DFT results

HSE predicts that Mg1 O3 Zn2 (I-4m2) has a calculated lowest direct band-gap energy E_dir of 3.037 eV. In the lab, Mg1 O3 Zn2 (alloy, P63mc) shows a band gap of 3.99 eV (film, optical transmission).
GW (G₀W₀@r2SCAN) predicts that PdSe2Br6 (P-1) (at 2 GPa) has a calculated lowest direct band-gap energy E_dir of 2.089 eV.